Simulation summary

When neutral Na on the Ag site (Na_Ag) in Na₂AgPO₄ [I4̄2m] (32-atom supercell) is calculated with HSE06, the theoretical widest gap near the Fermi level is 3.483 eV and the theoretical gap between filled and empty levels is 3.483 eV.
We ran HSE06+D3(BJ) on Hg substituting for In in InAt3 [C2/m] (1 in 8) and found that its theoretical widest gap near the Fermi level is 1.367 eV and its theoretical gap between filled and empty levels is 0.000 eV.
When a neutral Cl vacancy (site 1 of 2) in Na2LiTlCl6 [R3] (40-atom cell) is calculated with HSE06, the theoretical widest gap near the Fermi level is 2.646 eV, the theoretical gap between filled and empty levels is 1.064 eV, the net spin moment of the cell is 1 μB and the largest spin moment on one atom is 0.295 μB.
When RbSn2Cl5 [Fmmm] is calculated with PBEsol, the theoretical widest gap near the Fermi level is 2.866 eV and the theoretical gap between filled and empty levels is 2.866 eV.
When a neutral vacancy on the Se sublattice (V_Se) in RbPt₂Se₃ [R3̄m] (24-atom supercell) is calculated with HSE06, the theoretical widest gap near the Fermi level is 0.348 eV and the theoretical gap between filled and empty levels is 0.348 eV.
When Ni3V2O8 [Cmce] is calculated with HSE06, the theoretical widest gap near the Fermi level is 3.678 eV, the theoretical gap between filled and empty levels is 3.678 eV and the largest spin moment on one atom is 1.734 μB. As measured, it has a band gap of 2.29 eV (Kagome staircase, single crystal, 300 K, optical absorption) and an ordered moment of 2.28 μB (single crystal, for Ni, 0.1 K, single-crystal neutron diffraction).
We ran r2SCAN on substitutional Se on the Mo site (Se_Mo) in ε-MoO₃ (25% Se doping) and found that its theoretical widest gap near the Fermi level is 2.777 eV and its theoretical gap between filled and empty levels is 2.777 eV. In experiments on undoped MoO3 (α), the band gap is 3.0 eV (approximate, reported values vary from 2.7 to 3.2 eV).
When Zn₆S₃Se₂Te [C222] is calculated with DD-RSH-CAM, the theoretical widest gap near the Fermi level is 3.040 eV and the theoretical gap between filled and empty levels is 3.040 eV.
When substitutional Se on the P site (Se_P) in IrPTe [Pca2₁] (1 in every 8 substituted) is calculated with PBEsol, the theoretical widest gap near the Fermi level is 0.375 eV and the theoretical gap between filled and empty levels is 0.000 eV.
When Y₂C₃N₆ [C2/m] is calculated with PBE0, the theoretical widest gap near the Fermi level is 4.340 eV and the theoretical gap between filled and empty levels is 4.340 eV.
When substitutional Mn on the Cd site (Mn_Cd) in CdCN₂ [R3̄m] (6.25% Mn doping) is calculated with PBEsol, the theoretical widest gap near the Fermi level is 1.418 eV and the theoretical gap between filled and empty levels is 1.418 eV.
When neutral Ga on the In site (Ga_In) in famatinite-type In₀.₂₅Ga₀.₇₅N (32-atom supercell) is calculated with HSE12s, the theoretical widest gap near the Fermi level is 2.400 eV and the theoretical gap between filled and empty levels is 2.400 eV. Experimentally, In0.25Ga0.75N (alloy, P63mc) has a band gap of 2.55 eV (film, 105 nm, 295 K, optical transmission).